| Crystal | Space group | Functional | Remark | Energy of formation [eV/atom] | experimental value |
|---|---|---|---|---|---|
| MgCd₂Sn | P4/mmm | r²SCAN | - | -0.01 | - |
| Hf₂SnS₄Se₂ | Cm | LDA | doubtful: it includes the strain energy of another functional's geometry | -1.16 | - |
| CuAu2NiIn | P3m1 | RPA@r2SCAN | doubtful: it includes the strain energy of another functional's geometry | 0.13 | - |
| InGa3Sb4 | I-42m | rSCAN | doubtful: it includes the strain energy of another functional's geometry | -0.24 | - |
| Cs2Na3LiF6 | C2 | MS0 | doubtful: it includes the strain energy of another functional's geometry | -2.76 | - |
| Cd₃TeS₂ | C2 | r²SCAN | - | -0.61 | - |
| Rb₄SeS₅ | Cm | r2SCAN+D4 | doubtful: it includes the strain energy of another functional's geometry | -1.01 | - |
| HfZrBr₈ | P2 | LDA | doubtful: it includes the strain energy of another functional's geometry | -1.71 | - |
| Hg₄MgZnSeTe₅ | Cm | SevenNet-l3i5 (machine-learned potential) | - | -0.35 | - |
| Mg₂HgZn₂O₅ | R3m | MACE-MPA-0 (machine-learned potential) | - | -1.76 | - |
| Li₃VO₄ | C2/m | GGA-PBEsol | - | -2.29 | - |
| Ca₂SrBr₆ | P6̄2m | PET-MAD-S 1.6 (machine-learned potential) | - | -2.39 | - |
| Zn4La | I4/mmm | GGA-PBEsol | - | -0.26 | Zn4La (Cmcm): formation enthalpy = -162 kJ/mol (give or take 0.031, at 298 K, by solution calorimetry in tin) |
| SrCa₃Hg₈ | Cm | PET-OMAD-S (machine-learned potential) | - | -0.55 | - |
| In₅GaAs₂Sb₄ | Cm | r²SCAN | - | -0.27 | - |
| InBiTa₂O₈ | P1̄ | GGA-PBEsol | - | -2.33 | - |
| MgRhNi₂C | P4/mmm | OFR2 | doubtful: it includes the strain energy of another functional's geometry | -0.20 | - |
| TaNbCo₃Ag | R3m | r²SCAN | - | 0.31 | - |
| HfZr2Pt3In3 | Amm2 | BEEF-vdW | - | -0.71 | - |
| PtAu3 | P-6m2 | r²SCAN | - | 0.02 | - |
| AgZn₂InO₄ | I4̄2m | WC | doubtful: it includes the strain energy of another functional's geometry | -1.12 | - |
| Ca₂CdZn₂Te₅ | I4̄m2 | MS-PBEl | - | -0.80 | - |
| Ba₂Ca₂IBr₇ | Cm | r2SCAN+D3(BJ) | - | -2.49 | - |
| RbC₂O₂ | C2/m | GGA-PBEsol | - | -1.08 | - |
| high-temperature tetragonal NbPO₅ | - | r²SCAN | - | -2.69 | - |
| MgNbCo₂ | P4/mmm | r²SCAN | - | -0.03 | - |
| Pb₃ZrTi₂O₉ | P4mm | MACE-MPA-0 (machine-learned potential) | - | -2.50 | - |
| MoSn₂ | I4/mcm | r2SCAN+SOC | - | 0.07 | - |
| InSn | P4/mmm | AM05 | doubtful: it includes the strain energy of another functional's geometry | 0.02 | - |
| Ba4PTe2I | I4/mmm | PET-OMAD-S (machine-learned potential) | - | -1.57 | - |
| MgCd₂Se₃ | Cc | optB88-vdW | doubtful: it includes the strain energy of another functional's geometry | -0.84 | - |
| OsRu₃Se₈ | R3̄ | PET-OMAD-S (machine-learned potential) | - | -0.43 | - |